Simulation summary

GW (G0W0 from PBE) gives trigonal MoWSSe3 (P3m1) (-1.5% biaxial strain in the (0001) plane) a theoretical bandgap energy of 1.2 eV.
SCAN predicts that cubic GaAgPtIn (F-43m) has a theoretical bandgap energy of 0.0 eV.
HSE06@PBE predicts that SiO2 (I-4) (+0.75% biaxial strain in the (110) plane) has a theoretical bandgap energy of 7.4 eV. As measured, unstrained SiO2 (amorphous, fused silica) has a band gap of 8.9 eV.
HSE06@PBE predicts that monoclinic Sn2Ge2SSe2Te (Pm) (at 1.5 GPa) (remark: doubtful: the step to a band edge, which was taken from another method's bands, may not hold here) has a theoretical bandgap energy of 0.5 eV.
MS2 gives Sc2BiAlO6 (R3) (+6.75% shear strain between [11-20] and [0001]) a theoretical bandgap energy of 2.6 eV.
GW (G0W0 from PBE) gives Sn2S3Se (P3m1) a theoretical bandgap energy of 1.4 eV.
LDA gives monoclinic Ga2In6Se5S3 (Pm) (-2.4% biaxial strain in the (001) plane) a theoretical bandgap energy of 1.0 eV.
r2SCAN+rVV10 predicts that Ge2SbAsSe5 (P3m1) has a theoretical bandgap energy of 0.3 eV.
HSE06 gives beta-quartz germanium oxide (P6_222) a theoretical bandgap energy of 5.3 eV. In the lab, GeO2 (rutile, P42/mnm) shows a band gap of 4.68 eV (10 K, optical absorption).
PBE gives monoclinic AlCl3 (aluminum trichloride) (C2/m) a theoretical bandgap energy of 5.1 eV.
r2SCAN gives tetragonal Pt3W (I4/mmm) (-1.5% biaxial strain in the (001) plane) a theoretical bandgap energy of 0.0 eV.
B3PW91 gives CsCl-type thallous chloride (on the lattice of TlBr) a theoretical bandgap energy of 3.3 eV. Experimentally, unstrained TlCl (CsCl structure, Pm-3m) has a band gap of 3.25 eV (4.2 K, indirect, X6+ to R6-).
HSE06@PBE predicts that monoclinic Nb4Pb3Sr3S16 (C2/m) (on the lattice of Ba3Pb3Nb4S16) has a theoretical bandgap energy of 2.6 eV.
B3PW91 predicts that trigonal ordered InAs0.5Sb0.5 (P3m1) has a theoretical bandgap energy of 0.0 eV. When InAs0.5Sb0.5 (alloy, zinc blende, F-43m) is measured, the band gap is 0.11 eV (film, 5 K, magneto-infrared transmission).
SCAN gives HfZrO4 (P-4m2) (+0.8% uniaxial strain along [001]) a theoretical bandgap energy of 4.9 eV.
HSE06@PBE predicts that rhombohedral Ba2PCl (R-3m) (-1.6% uniaxial strain along [11-20]) has a theoretical bandgap energy of 1.7 eV.
HSE06@PBE predicts that CsKSe (F-43m) has a theoretical bandgap energy of 2.7 eV.
PBE0@PBE gives triclinic Li4TeO5 (P-1) (-1.5% biaxial strain in the (010) plane) a theoretical bandgap energy of 5.5 eV.
PBEsol predicts that orthorhombic Ge5Si (Imm2) (-0.75% biaxial strain in the (001) plane) has a theoretical bandgap energy of 0.3 eV.
PBE+D3 gives trigonal ZnCdMgTe3 (P3m1) a theoretical bandgap energy of 1.1 eV.
HSE06@PBE gives a 2D sheet of HfSSe a theoretical bandgap energy of 1.5 eV.
HSE06 gives trigonal Al4PAsSb2 (P3m1) a theoretical bandgap energy of 0.9 eV.
r2SCAN gives orthorhombic Si4CGe3 (Amm2) a theoretical bandgap energy of 0.0 eV.
PBEsol gives orthorhombic NiPt2Co (Cmmm) (+0.75% biaxial strain in the (100) plane) (remark: not the ground state) a theoretical bandgap energy of 0.0 eV.
PBEsol predicts that orthorhombic Na5RbS6 (Amm2) (+1.5% biaxial strain in the (010) plane) has a theoretical bandgap energy of 0.7 eV.
GW (G0W0 from PBE) predicts that tetragonal YNbO4 (yttrium niobate) (P-4m2) (at 6 GPa) has a theoretical bandgap energy of 2.9 eV. Measurements on YNbO4 (C2/c) at ambient pressure find an optical gap of 4.4 eV (luminescence excitation spectrum).
HSE06@PBE gives InGaSe2 (P-6m2) (-1.6% biaxial strain in the (0001) plane) a theoretical bandgap energy of 1.6 eV.
PBEsol predicts that rhombohedral BiPt2Y2Sb (R3m) has a theoretical bandgap energy of 0.0 eV.
PBEsol predicts that trigonal LiSbTe2 (P-3m1) (-2% uniaxial strain along [0001]) has a theoretical bandgap energy of 0.5 eV.
HSE06 predicts that hexagonal AlBNAs (P-6m2) (at 1.5 GPa) has a theoretical bandgap energy of 0.0 eV.
LDA predicts that orthorhombic SnHfGe2O8 (Cmm2) has a theoretical bandgap energy of 1.5 eV.
SCAN gives MnCo2Ge (Fm-3m) a theoretical bandgap energy of 0.0 eV. Experiment gives MnCo2Ge (Fm-3m) a band gap of 0 eV (L21 Heusler, metallic, no gap).